Computed values

[r2SCAN+rVV10] C26H10N4S4 in P-1, triclinic: volume per atom = 12 Å3/atom; vs lab value: volume = 12.22 Å³/atom (298 K, diffraction)
[r2SCAN+rVV10] RhPtBi4 in P21/c, monoclinic: interband imaginary permittivity ε″ at 3 eV = 16, interband imaginary permittivity ε″ at 5 eV = 6.1